Simulation summary

HfGaAl$_{2}$ (space group P4/mmm, #123) by DFT-PBEsol → ρ(300 K) 9.7 micro-ohm cm
Pb$_{6}$CdSTe$_{6}$ (space group R3m, #160) by DFT-r2SCAN (remark: without LO-TO splitting) → highest-frequency Γ mode without LO–TO splitting 189 1/cm
K3TlBr4 (space group Pm-3m) by PET-OMAD-S (machine-learned potential) → heat of formation -1.60 eV/atom
rutile WO$_{2}$ (space group P4$_{2}$/mnm, #136), +0.5% biaxial strain in the (100) plane by DFT-PBEsol → cell volume per atom 11.0 Å³ per atom; vs experimental value: unstrained WO2 (P21/c): volume = 11.09 Å³/atom (diffraction)
TiRuNi$_{2}$ (space group P4/mmm, #123) by DFT (LDA) → electronic DOS in a window of about ±0.2 eV centered on the Fermi energy 1.109 states/eV per atom, avg. Fermi velocity v$_{F}$ 2.532 10⁵ m/s
SrAl$_{4}$O$_{7}$ (space group C2/c, #15), -1% uniaxial strain along [010] by DFT-r2SCAN → cell volume per atom 13.0 Å³ per atom; vs experimental value: unstrained SrAl4O7 (C2/c): volume = 13.03 Å³/atom (diffraction)
HfZrNi$_{4}$B$_{4}$ (space group Cmmm, #65), +2.4% shear strain between [001] and [010] by PET-MAD-S 1.6 (machine-learned potential) (remark: without LO-TO splitting) → highest-frequency Γ mode without LO–TO splitting 553 1/cm
rock-salt NbC, +5.4% shear strain between [110] and [001] by PET-OMat-S (machine-learned potential) → energy relative to the unstrained structure 12.38 meV atom⁻¹, τ$_{shear}$ 6.868 GPa
Tl$_{2}$ZrCl$_{4}$IBr (space group Cm, #8), +4.5% biaxial strain in the (001) plane by vdW-DF3-opt1 → energy relative to the unstrained structure 10.07 meV atom⁻¹, mean in-plane stress σ$_{∥}$ (positive = tensile) 1.103 GPa
Y$_{2}$PtAg (space group Amm2, #38) by DFT (LDA) → electronic DOS in a window of about ±0.2 eV centered on the Fermi energy 0.656 states/eV per atom, avg. Fermi velocity v$_{F}$ 4.471 10⁵ m/s
Ba$_{3}$Zr$_{2}$PbO$_{9}$ (space group P-3m1, #164), -1.5% biaxial strain in the (0001) plane by DFT-PBEsol → static dielectric constant 50.4
CdGa2Se4 (space group P-42m), on the lattice of MgGa2Se4 by PET-OMat-S (machine-learned potential) → lowest optical-branch frequency at the BZ center (negative for an imaginary mode) 57.95 1/cm
Y2ScRh3Ni3In3 (space group Imm2), +0.5% biaxial strain in the (010) plane by DFT-HSE06 → electronic DOS in a window of about ±0.4 eV centered on the Fermi energy 0.459 states/eV per atom, energy relative to the unstrained structure 0.672 meV atom⁻¹, mean in-plane stress σ$_{∥}$ (positive = tensile) 1.148 GPa
Rb$_{5}$NaSOTe (space group P4mm, #99) by DFT-r2SCAN → maximum phonon frequency at Γ (simulation cell) 426.6 1/cm, mixing energy relative to Rb$_{5}$NaO$_{2}$Te and Rb$_{5}$NaS$_{2}$Te in the P4/mmm structure 4.561 meV atom⁻¹
Ti$_{2}$CuPdGa$_{2}$ (space group P-6m2, #187) by PET-OMAD-S (machine-learned potential) → heat of formation -0.51 eV/atom
FrGe2F5 (space group I4/mmm) by MS0 → calculated direct band gap 2.920 eV
KInCl4 (space group I-4) by AK13 → m$_{e}$* 2.81 m₀
AlB2-type CrB2 (space group P6/mmm), +1.5% shear strain between [1-100] and [11-20] by MACE-MPA-0 (machine-learned potential) (remark: without LO-TO splitting) → highest-frequency Γ mode without LO–TO splitting 929 1/cm
YCo$_{2}$SiAs (space group I4mm, #107) by DFT-HSE06 → heat of formation -0.76 eV/atom
SrSbAsO$_{6}$ (space group P312, #149) by DFT-PBEsol → polycrystalline shear modulus in the Voigt-Reuss-Hill approximation 52.84 GPa, Young's modulus (Voigt–Reuss–Hill average) 136.1 GPa, second-order elastic constant C$_{11}$ 246.4 GPa, second-order elastic constant C$_{12}$ 109.6 GPa, second-order elastic constant C$_{13}$ 53.51 GPa
Mg$_{2}$Cu$_{3}$PtZn$_{6}$ (space group Imm2, #44) by DFT-r2SCAN (remark: doubtful) → mixing energy relative to MgPt$_{2}$Zn$_{3}$ and MgCu$_{2}$Zn$_{3}$ in the P6/mmm structure -9.459 meV atom⁻¹
Ag$_{5}$Al (space group P4/mmm, #123) by r2SCAN+SOC → electronic DOS in a window of about ±0.2 eV centered on the Fermi energy 0.274 states/eV per atom
Cs$_{4}$Pt$_{2}$S$_{2}$TeSe (space group Cm, #8) by mBJ (remark: doubtful) → directional harmonic mean hole mass ⟨1/m$_{h}$*⟩⁻¹ 1.370 m₀
LiSnNO (space group R3m, #160) by DFT-r2SCAN → cell volume per atom 13.2 Å³ per atom
ordered ZnS0.25Se0.25Te0.5 (space group R3m, rhombohedral) by PET-OMat-S (machine-learned potential) → lowest optical-branch frequency at the BZ center (negative for an imaginary mode) 35.15 1/cm, κ$_{l}$,avg (300 K) 6.131 W/m·K, κ$_{L}$ perpendicular to c at 300 K 6.564 W/m·K, κ$_{l}$,avg (300 K, no isotope scattering) 6.294 W/m·K
MoP$_{2}$ (space group C2/m, #12), -3% biaxial strain in the (001) plane by PET-OMat-S (machine-learned potential) (remark: without LO-TO splitting) → highest-frequency Γ mode without LO–TO splitting 482 1/cm
MgAg2SnTe4 (space group I-4) by DFT-r2SCAN → lowest optical-branch frequency at the BZ center (negative for an imaginary mode) 27.98 1/cm
PtAg$_{5}$ (space group Cmmm, #65) by vdW-DF-cx → cell volume per atom 16.6 Å³ per atom
NbW (space group Imma, #74) by optB88-vdW → electronic DOS in a window of about ±0.4 eV centered on the Fermi energy 0.695 states/eV per atom
ZrAuSn2 (space group P4/mmm) by DFT-PBEsol → electronic DOS in a window of about ±0.2 eV centered on the Fermi energy 0.494 states/eV per atom, avg. Fermi velocity v$_{F}$ 5.538 10⁵ m/s, second-order elastic constant C$_{11}$ 116.6 GPa, second-order elastic constant C$_{12}$ 122.1 GPa, second-order elastic constant C$_{13}$ 87.31 GPa, second-order elastic constant C$_{33}$ 148.2 GPa
AgTe$_{2}$ (space group C2/c, #15) by DFT-r2SCAN → cell volume per atom 27.2 Å³ per atom
MgLu$_{2}$GeO$_{6}$ (space group R-3, #148) by DFT-PBEsol → static refractive index n(0) averaged over directions 2.060, birefringence Δn (n$_{e}$ − n$_{o}$) -0.030